Simulation summary

Within HSE06, NaAcS2 [R-3m] is found to have a calculated band gap of 3.60 eV.
rhombohedral PdMgO₃ [R3̄, #148] was studied in GW (G0W0 from r²SCAN), where its calculated band gap equals 3.24 eV.
Within HSE06, tetragonal CuBS₂ [P4₁2₁2, #92] is found to have a calculated band gap of 2.90 eV. In the lab, CuBS2 (I-42d) shows an optical gap of 3.61 eV (at an unstated temperature, by diffuse reflectance, on a powder).
triclinic Ag₃BiRu₂S₆O₂₄ [P1̄, #2] was studied in HSE06, where its calculated band gap equals 2.52 eV.
Within r2SCAN, Al2SnO4 [Ama2] is found to have a calculated band gap of 4.08 eV.
orthorhombic SnCaN₂ [Pna2₁, #33] was studied in HSE06, where its calculated band gap equals 2.49 eV. When SnCaN2 (R-3m) is measured, the band gap is 2.3 eV (UV-vis diffuse reflectance).
orthorhombic Al₂BeO₄ [Pnma, #62] was studied in DD-RSH-CAM, where its calculated band gap equals 10.42 eV. Measurements on Al2BeO4 (Pnma) find a band gap of 9.0 eV (approximate value).
monoclinic Sr₃Si₂O₇ [P2₁/c, #14] was studied in HSE06, where its calculated band gap equals 5.85 eV.
Within r²SCAN+rVV10, orthorhombic SiBCP [Pmm2, #25] is found to have a calculated band gap of 0.53 eV.
Within HSE06, triclinic Hf₃Ca₂O₈ [P1̄, #2] is found to have a calculated band gap of 5.40 eV.
monoclinic KSiH₃S [C2/m, #12] was studied in HSE06, where its calculated band gap equals 4.76 eV.
AlZr3Ti5WO20 [P1] was studied in DD-r²SCANH with spin-orbit coupling, where its calculated band gap equals 2.35 eV.
Within HSE06, monoclinic VCr₂BO₆ [P2₁/c, #14] is found to have a calculated band gap of 3.09 eV.
Within HSE06, tetragonal MoTa₈TiCu₈Ag₂₂Te₃₆Se₄ [P4̄, #81] is found to have a calculated band gap of 0.99 eV.
Within HSE06, orthorhombic Fe₂CaSrO₅ [P2₁2₁2₁, #19] is found to have a calculated band gap of 3.26 eV.
Within an optimally tuned hybrid with spin-orbit coupling, orthorhombic AlZn₂LiS₄ [Pmn2₁, #31] is found to have a calculated band gap of 5.08 eV.